Task: estimate the PET-MAD-S 1.6 (machine-learned potential) result for tetragonal Mg$_2$CdHg$_2$Te$_5$ (I$\bar{4}$m2) (ε$_{biax}$ = +3% in the (110) plane).
Answer: V/N 35.3 Å^3/atom

Task: estimate the PBEsol result for orthorhombic Ti$_2$TaCo$_6$Al$_3$ (Pmm2).
Answer: V/N 12.4 Å^3/atom

Task: estimate the PBE result for MgZnO2 (P3m1) (+2% biaxial strain in the (10-10) plane).
Answer: V/N 12.5 Å^3/atom

Task: estimate the LDA result for hexagonal W$_2$SeTe$_3$ (P$\bar{6}$m2).
Answer: V/N 22.9 Å^3/atom

Task: estimate the SevenNet-0 (machine-learned potential) result for Co2GeSi (P21) (+0.5% biaxial strain in the (001) plane).
Answer: V/N 11.7 Å^3/atom

Task: estimate the PET-OMAD-S (machine-learned potential) result for trigonal AlMo (P3m1).
Answer: V/N 15.4 Å^3/atom

Q: What does GFN1-xTB (tight binding) give for trigonal SnSiGe$_2$ (P3m1) (P3m1 ordering, 100% unlike pairs)?
A: The V/N is 25.3 Å^3/atom.

Q: What does PBEsol give for Au3CuSn4 (C2/m) (-1% biaxial strain in the (001) plane)?
A: The V/N is 21.3 Å^3/atom.

In the lab, Co (P63/mmc) shows a volume of 11.07 Å³/atom (diffraction).
Q: What does PBEsol give for hcp Co?
A: The V/N is 10.4 Å^3/atom.

Experiment gives unstrained TiO2 (I41/amd) a volume of 11.36 Å³/atom (diffraction).
Q: What does r2SCAN give for anatase (TiO$_2$) (ε$_{biax}$ = +1% in the (001) plane)?
A: The V/N is 11.5 Å^3/atom.

Task: estimate the PET-OMat-S (machine-learned potential) result for hexagonal TiMoN$_2$ (P6$_3$/mmc) (ε$_{biax}$ = -2% in the (0001) plane).
Answer: V/N 9.5 Å^3/atom

Task: estimate the PBEsol result for Au3Ag2In2Bi3 (C2/m).
Answer: V/N 23.7 Å^3/atom

Q: What does PW91 give for orthorhombic SnZrTi$_2$O$_8$ (Pmm2) (at a pressure of 3 GPa)?
A: The V/N is 10.8 Å^3/atom.

Task: estimate the PBE result for orthorhombic PTaO$_4$ (Cmmm).
Answer: V/N 11.3 Å^3/atom

Q: What does PBEsol give for LaMnRuSi2 (I-4m2) (+1.5% uniaxial strain along [100])?
A: The V/N is 17.2 Å^3/atom.

Q: What does PET-OMAD-S+D3(BJ) (machine-learned potential) give for InGaAl4N6 (Cm, no. 8) (-1.6% biaxial strain in the (100) plane)?
A: The V/N is 11.0 Å^3/atom.